DFT results

Experimentally, SiO2 (amorphous) has an electron mass of 0.5 m_e (film, tunnelling effective mass, thermally grown thin oxide, Fowler-Nordheim tunnelling). PBE predicts that SiO2 in P6422 (-3.6% biaxial strain in the (11-20) plane, other dimensions held) has an effective mass of electrons of 0.70 m₀.
PBE gives tetragonal ordered Ba0.5Sr0.5ZrO3 in #123 an E_f of -3.26 eV atom⁻¹.
SevenNet-0+D3(BJ) (machine-learned potential) predicts that BaFI in F-43m (at 4 GPa) (remark: without LO-TO splitting) has an ω_max(Γ) of 145 cm^-1.
PBE predicts that rhombohedral TaZrSi2 in #166 (constrained to the TiTaSi2 lattice) has an in-plane ρλ product of 11.50 10⁻¹⁶ Ω m² and a ρ × λ parallel to the c axis of 12.75 10⁻¹⁶ Ω m².
In the lab, Pd (Fm-3m) shows a volume of 14.75 Å³/atom (diffraction). PET-MAD-S 1.6 (machine-learned potential) gives bcc palladium a mean atomic volume of 15.1 A^3/atom.
revPBE gives hexagonal Co3Hf3Ge2Si in #174 a density of states at the Fermi level of 0.716 states/eV per atom.
As measured, Mo (bcc, Im-3m) has a density of 10.28 g/cm³ (293 K). PBEsol predicts that fcc molybdenum has a calculated density of 10.25 g/cm³, a mean nearest-neighbour distance of 2.801 Å, a length of lattice vector a of 3.962 Å and an average Mo-site bond length (12 nearest neighbors) of 2.801 Å.
rVV10 gives trigonal Pt2Si3C3Sn2 in #156 a length of lattice vector a of 3.263 Å, a c lattice constant of 16.81 Å, a calculated density of 8.015 g/cm³, a mean nearest-neighbour distance of 2.101 Å, a minimum first-shell coordination distance d_min of Sn of 2.154 Å and a distance from tin to the furthest atom in its first coordination sphere of 2.265 Å.
SevenNet-0 (machine-learned potential) predicts that W3CrFe8 in P3m1 has a modulus of rigidity (Hill average) of 81.12 GPa, a Young's modulus (Voigt–Reuss–Hill average) of 220.3 GPa, a single-crystal elastic constant C11 of 397.0 GPa, a single-crystal elastic constant C12 of 205.9 GPa, a single-crystal elastic constant C13 of 188.5 GPa and a single-crystal elastic constant C33 of 364.8 GPa.
PBEsol gives Ta2Zr3Al in R32 (on the lattice of Hf2Zr3Al) a mean nearest-neighbour distance of 3.056 Å and an average Ta-site bond length (12 nearest neighbors) of 3.100 Å.
r²SCAN predicts that orthorhombic SbNbTe4 in #65 (remark: doubtful: it includes the strain energy of another functional's geometry) has an E_f of -0.05 eV atom⁻¹.
MACE-MPA-0 (machine-learned potential) gives cubic AlAu in #227 (constrained to the LiAl lattice) a minimum optical phonon frequency ω_min at the Γ point (imaginary modes negative) of 127.3 cm^-1.
Experiment gives NaZnAs (P4/nmm) a = 4.176 Å. PBEsol predicts that NaZnAs in P4/nmm has a calculated density of 4.529 g/cm³, a mean nearest-neighbour distance of 2.727 Å, a length of lattice vector a of 4.120 Å, a c lattice constant of 7.054 Å and an average Zn-site bond length (4 nearest neighbors) of 2.569 Å.
r²SCAN gives rhombohedral HfV4CN4 in #160 an average DOS within approximately ±0.2 eV of the Fermi level of 0.652 states/eV per atom.
HSE06@PBE gives RbLiTa2O6 in Fm-3m (on the lattice of CsLiTa2O6) a theoretical band gap of 3.92 eV.
SevenNet-l3i5 (machine-learned potential) predicts that cubic perovskite barium zirconate has a minimum optical phonon frequency ω_min at the Γ point (imaginary modes negative) of 82.28 cm^-1.
mBJ predicts that CuPt-type In0.5Ga0.5P ((0001) plane strained biaxially by +1.5%, remaining dimensions unchanged) has a directional harmonic mean hole mass ⟨1/mh*⟩⁻¹ of 0.254 m₀.
SevenNet-0 (machine-learned potential) predicts that tetragonal MoRe2CrO12 in #99 (remark: without LO-TO splitting) has an ω_max(Γ) of 1051 cm^-1.
PBE gives monoclinic TiHfN2O in #8 (remark: doubtful: it includes the strain energy of another functional's geometry) an E_f of -1.96 eV atom⁻¹.
As measured, NbC (Fm-3m) has a bulk modulus of 311 GPa (NaCl type). revPBE predicts that rock-salt niobium monocarbide has an incompressibility of 298 GPa.
PBE+D3(BJ) predicts that W4Se5Te3 in Cm has a directional harmonic mean hole mass ⟨1/mh*⟩⁻¹ of 1.025 m₀.
PBEsol predicts that tetragonal TiAl2BaO6 in #123 has a mean atomic volume of 10.3 A^3/atom.
r²SCAN predicts that rhombohedral ordered Sc0.5In0.5N in #166 (biaxially strained by +3.6% in the (0001) plane) has a theoretical Eg (direct) of 2.447 eV.
Measurements on unstrained SbI3 (R-3) find a static permittivity of 9.1 (at 375 MHz). PBE+D3(BJ) predicts that trigonal antimony triiodide (biaxially strained by +1% in the (0001) plane) has a total (electronic + ionic) dielectric constant of 16.5.
PBEsol gives trigonal La2O2Se (lanthanum oxyselenide) in #164 a total (electronic + ionic) dielectric constant of 16.3.
LDA predicts that trigonal Al2Y3InN6 in #156 has a mean atomic volume of 14.7 A^3/atom.
CHGNet 0.3.0 (machine-learned potential) gives orthorhombic WTiO5 in #31 a minimum optical phonon frequency ω_min at the Γ point (imaginary modes negative) of 19.34 cm^-1.
PBEsol predicts that tetragonal PbLi2PAs in #99 has a mean atomic volume of 21.0 A^3/atom.
LDA predicts that BiInO2Te in I4mm (on the lattice of BiInO2Se) has a theoretical band gap of 0.00 eV.
WC gives trigonal MnVAsPb in #156 an average DOS within approximately ±0.2 eV of the Fermi level of 0.751 states/eV per atom, an avg. Fermi velocity vF of 1.784 10⁵ m/s, a spin polarization P close to the Fermi level of -36.88 % and a maximum spin magnetic moment on a single atom of 2.630 μ_B.
rigid-ion Morse (force field) gives rhombohedral Sc3AlO6 in #146 (uniaxial strain ε = -3% along [0001]) a strain energy of 7.647 meV/atom and a σ (uniaxial, tension positive) of -7.390 GPa.
PBEsol gives trigonal ordered Sc0.5Ga0.25Al0.25N in #156 (biaxially strained by -3% in the (0001) plane) a strain energy of 19.59 meV/atom and a mean in-plane stress (negative in compression) of -8.780 GPa.